Calculated properties

PET-MAD-S 1.6 (machine-learned potential) predicts that Na2FBr (space group No. 166) has a mean atomic volume of 18.7 Å³ per atom. LDA predicts that Fe3Ni3Se8 (space group C2/m) (-3% biaxial strain in the (001) plane) has a mean atomic volume of 14.6 Å³ per atom. PBEsol gives MgNiO2 (space group R-3m) a mean atomic volume of 9.2 Å³ per atom. PBEsol predicts that alpha-LiMgP has a mean atomic volume of 17.7 Å³ per atom. Experiment gives NaGaO2 (Pna21) a volume of 13.12 Å³/atom (diffraction). LDA gives NaGaO2 (space group No. 156) a mean atomic volume of 12.7 Å³ per atom. PBEsol gives AgBi2 (space group No. 191) a mean atomic volume of 27.1 Å³ per atom. r²SCAN gives YGaAl2N4 (space group No. 12) (-0.5% [100] uniaxial strain) a mean atomic volume of 10.2 Å³ per atom. PET-OMAD-S (machine-learned potential) predicts that Nb7V (space group P2/m) has a mean atomic volume of 17.0 Å³ per atom. PBEsol predicts that TiHf2NbSi4 (space group No. 47) ((100) in-plane biaxial strain of +1.6%) has a mean atomic volume of 16.2 Å³ per atom. PBE predicts that Sc2InN3 (space group Immm) (-1% uniaxial strain along [010]) has a mean atomic volume of 12.0 Å³ per atom. PBE gives W3MoN4 (space group P3m1) a mean atomic volume of 11.9 Å³ per atom. r2SCAN+rVV10 predicts that Ni2SSe (space group P-6m2) has a mean atomic volume of 14.1 Å³ per atom. PBEsol predicts that TiTaRu2 (space group No. 123) has a mean atomic volume of 14.8 Å³ per atom. GFN1-xTB (tight binding) predicts that GeSi3 (space group No. 31) has a mean atomic volume of 22.6 Å³ per atom. PET-OMAD-S (machine-learned potential) predicts that In5GaBi6 (space group P-4m2) (+0.75% biaxial strain in the (100) plane) has a mean atomic volume of 28.6 Å³ per atom. PBE gives Nd9Mo4Fe (space group No. 194) a mean atomic volume of 26.2 Å³ per atom.